Calculated properties

| compound | symmetry | system | theory | remark | result | experimental value |
|---|---|---|---|---|---|---|
| intermetallic Pd7Ga | Fm-3m | - | SOGGA | - | ΔH_f -0.26 eV atom⁻¹ | - |
| Na3Sr3AsSb2 | P-62m | at 1.5 GPa | r2SCAN | - | V/N 29.2 A^3/atom | - |
| B2 MnPd | - | -2.4% biaxial strain in the (001) plane | PBEsol | not the ground state | net magnetic moment μ 2.22 μB per atom | - |
| intermetallic SrMg4Sc | F-43m | - | PET-OMat-S (machine-learned potential) | - | bulk modulus B_0 33 GPa | - |
| AgLi4NBr2 | R-3m | - | r2SCAN | - | CBM effective mass 0.30 m₀ | - |
| WMo3S8 | P-6m2 | +1.12% shear strain between [1-100] and [0001] | HSE06+D3(BJ) | without LO-TO splitting | top zone-centre optical mode 506 cm⁻¹ | - |
| LiYSSe | R3m | - | TPSS | - | V/N 21.4 A^3/atom | - |
| Y4CS2 | Cmmm | - | r2SCAN | - | density of states N(E) averaged over approximately E_F ± 0.2 eV 0.455 states/eV per atom | - |
| ordered Hg0.2Zn0.8S | I-4 | -0.8% biaxial strain in the (001) plane | PBEsol | - | V/N 20.1 A^3/atom | - |
| ordered Sn0.25Si0.75 | C2/m | - | r2SCAN | - | lowest zone-center optical phonon frequency (negative if imaginary) 65.39 cm⁻¹; mean κ_lat (T = 300 K) 35.70 W/(m K); isotopically pure lattice thermal conductivity κ_pure at 300 K, averaged over x, y and z 38.67 W/(m K) | - |
| intermetallic YTiIr2 | P4/mmm | - | PBEsol | - | density of states N(E) averaged over approximately E_F ± 0.2 eV 0.804 states/eV per atom; Fermi-surface average of v_F 3.193 10⁵ m/s; G_VRH 73.08 GPa; Young's modulus (Voigt–Reuss–Hill average) 193.4 GPa; elastic stiffness c11 295.0 GPa; elastic stiffness c12 99.15 GPa | - |
| alpha-silver gallium oxide | - | +6.75% shear strain between [1-100] and [11-20] | rMS-RPBEl | - | calculated band gap 0.53 eV | unstrained AgGaO2 (R-3m): optical gap = 2.4 eV (powder, optical onset) |
| PtSi2 (platinum silicide) | Fm-3m | - | r2SCAN | - | density of states N(E) averaged over approximately E_F ± 0.2 eV 0.256 states/eV per atom; Fermi-surface average of v_F 7.129 10⁵ m/s | - |
| Al3SeS | P2/m | - | vdW-DF3-opt2 | - | V/N 20.3 A^3/atom | - |
| intermetallic HfCd | P4/nmm | - | r2SCAN | doubtful | Fermi-surface average of v_F 5.009 10⁵ m/s | - |
| AgCu2AsTe4 | I-42m | +1.6% biaxial strain in the (001) plane, other dimensions held | HSE06 | - | energy relative to the unstrained structure 4.594 meV atom⁻¹; mean biaxial stress (tension positive) 1.567 GPa | - |
| SeO2 | Ima2 | - | r2SCAN | doubtful: it relaxed to a cell whose proportions differ from the given one's by over 8% | V/N 17.1 A^3/atom | SeO2 (P42/mbc): volume = 14.65 Å³/atom (173 K, diffraction) |
| KPN2 | Fd-3m | - | PBEsol | - | calculated band gap 2.37 eV | - |
| intermetallic LiZrIrSn | F-43m | - | HSE06 | - | bulk modulus B_0 156 GPa | - |
| intermetallic TiTa7 | P4/mmm | on the lattice of TiMo7 | SevenNet-l3i5 (machine-learned potential) | - | lowest zone-center optical phonon frequency (negative if imaginary) 95.14 cm⁻¹ | - |
| In2Al2PSbAs2 | Pm | - | MACE-MPA-0 (machine-learned potential) | - | V/N 26.9 A^3/atom | - |
| In3NP2 | C222 | - | r2SCAN | - | ΔH_f -0.17 eV atom⁻¹ | - |
| In5ScN6 (indium scandium nitride) | P31m | - | r2SCAN | - | density ρ 6.324 g/cm^3; average nearest-neighbor distance ⟨d_NN⟩ 2.136 Å; a 6.131 Å; c-axis lattice parameter 5.671 Å; mean distance between the scandium site and the 4 closest atoms 2.102 Å | - |
| MnTiF6 | Fm-3m | - | PBEsol | - | net magnetic moment μ 0.62 μB per atom | - |
| intermetallic TiNiCuAl | F-43m | - | optB86b-vdW | - | elastic stiffness c44 102.1 GPa; Hill-averaged Poisson ratio 0.320; polycrystalline longitudinal sound velocity 6.193 km/s; polycrystalline shear wave velocity 3.188 km/s; Debye temperature derived from elastic moduli 452.2 K | - |
| In4BAs4Sb | R3m | - | AM05 | - | density of states N(E) averaged over approximately E_F ± 0.2 eV 0.076 states/eV per atom | - |
| scandium phosphate | P21/c | - | GW (G0W0 from HSE06) | - | calculated band gap 5.95 eV | ScPO4 (I41/amd): optical gap = 7.5 eV (powder, exciton peak in VUV luminescence excitation spectrum) |
| fluorite-type nickel disilicide | - | +2.25% shear strain between [110] and [001] | r2SCAN | - | lowest zone-center optical phonon frequency (negative if imaginary) 307.5 cm⁻¹ | - |
| Ti2Pt2S3Se5 | Pm | - | SCAN+rVV10 | doubtful: it includes the strain energy of another functional's geometry | ΔH_f -0.91 eV atom⁻¹ | - |
| MgCdHg4Te6 (magnesium cadmium mercury telluride) | P3m1 | +1.5% biaxial strain in the (0001) plane, other dimensions held | PBEsol | - | energy relative to the unstrained structure 4.461 meV atom⁻¹; mean biaxial stress (tension positive) 1.341 GPa | - |
| In6NP4As | R3 | +1% biaxial strain in the (0001) plane | r2SCAN0 | - | calculated band gap 1.31 eV | - |
| BaAu2SiTe3Se | P1 | -1.6% uniaxial strain along [100] | r2SCAN | - | energy relative to the unstrained structure 0.603 meV atom⁻¹; uniaxial stress (+ tensile, − compressive) -0.368 GPa | - |